MACE-MPA-0 (machine-learned potential) predicts that Zn6SnMgO8 (space group Cm, monoclinic) has an average volume per atom of 13.1 Å³/atom.

r2SCAN gives the (11-20) facet of Al3PAs2 (space group P3m1, trigonal) (7.9 Å thick film) a calculated energy band gap of 1.50 eV.

PBEsol predicts that a neutral missing Co atom in a sheet of CrCoS2Br2 (supercell size: 36 atoms) (remark: doubtful) has a total spin moment per cell of 13.83 μB.

PET-OMAD-S (machine-learned potential) gives WMoP3As (space group Cm) a heat of formation of -0.45 eV per atom.

PBEsol gives the (100) facet of CoLaSi (space group P4/nmm, tetragonal) (10.0 Å thick film) an E_surf of 1.30 J/m².

PBEsol gives CSi2 (space group P3m1, trigonal) a lattice constant a of 3.176 angstrom, a c-axis length of 8.671 angstrom, a mass density of 2.989 g/cc, a mean nearest-neighbour distance of 1.964 angstrom and a shortest interatomic distance of 1.889 angstrom.

r²SCAN+D3(BJ) predicts that Ga2InSc2N5 (space group Cm, monoclinic) has an electron effective mass of 0.22 mₑ.

HSE06@PBE gives tetragonal SrHfO3 (space group I4/mcm) a calculated energy band gap of 5.93 eV. Experiment gives SrHfO3 (cubic perovskite, Pm-3m) a band gap of 6.1 eV.

r²SCANh predicts that a neutral Ti-on-Zr antisite defect in TiZrO4 (space group Pmc21, orthorhombic) (supercell size: 24 atoms) has a calculated widest gap in the density of states around EF of 4.006 eV and a calculated ε(lowest unoccupied) − ε(highest occupied) of 4.006 eV. In experiments on undoped TiZrO4 (alloy, Pbcn), the band gap is 3.65 eV (diffuse reflectance at room temperature).

PBE predicts that Hf replacing Sb in BiSbSeTe2 (space group R3m, rhombohedral) (substituted fraction x = 1/7) (remark: doubtful: it includes the strain energy of another functional's geometry) has a ΔE_sub of -1.90 eV.

r2SCAN predicts that the (110) facet of alpha-BiLi (18.8 Å thick film) (remark: doubtful: it includes the strain energy of another functional's geometry) has an E_surf of 0.38 J/m².

HSE06 gives a sheet of Sb4SSe2Te3 (space group Cm) (3 layers) (remark: doubtful) an E_vac − E_VBM of 5.33 eV.